DFT results

ZrTiO4 (space group Pmc21), (110) surface, 7.1 Å film
functional: rigid-ion Morse (force field)
surface energy: 0.8 J/m2

A15 GaNb3 (space group #223), neutral Ga-site vacancy, supercell of 32 atoms
functional: PBEsol
density of states within about 0.4 eV of the Fermi level: 1.260 states/eV per atom

Ti2GeSi3 (space group C2), (100) surface, 4.2 Å film
functional: PBE
mean distance to the nearest neighbour: 2.471 Å
distance between the film's outermost nuclei: 2.516 Å
shortest distance between two atoms: 2.419 Å

rhombohedral CdCl2 (space group #166), ultrathin sheet, 1-layer slab
functional: GLLB-SC
calculated smallest direct gap: 6.584 eV
measured: bulk CdCl2 (R-3m): band gap = 6.4 eV (single crystal, near-normal-incidence reflectance)

ilmenite (FeO3Ti), Mn-for-Ti substitution, 12.5% Mn-doped
functional: PBEsol
density of states within about 0.4 eV of the Fermi level: 0.398 states/eV per atom
spin polarisation near the Fermi level: -97.53 %
net spin moment of the cell: 35 μB
largest spin moment on one atom: 3.593 μB

tetragonal AlGa3P4 (space group #115), Si-for-P substitution (next to 4 Ga), 1 out of 16
functional: PBEsol
remark: doubtful
net spin moment of the cell: 0.252 μB
largest spin moment on one atom: 0.037 μB

tarbuttite (HO5PZn2)
functional: revTPSS
remark: doubtful: it includes the strain energy of another functional's geometry
formation energy: -1.7 eV/atom

monoclinic BrClH4MnO2 (space group #8)
functional: LDA
largest spin moment on one atom: 4.089 μB

orthorhombic F4MgZn(100) surface (space group #65), 6.7 Å slab
functional: PBE
surface energy: 0.4 J/m2

tetragonal AuTl2(101) surface (space group #140), 4.4 Å slab
functional: PBE
work function: 3.5 eV

FeSi-type RuSi (space group P213), (001) surface, 11.7 Å film
functional: SCAN
work function: 4.7 eV

Ga2SbBi (space group R3m), (11-20) surface, 4.5 Å film
functional: PBE
electron affinity: 3.8 eV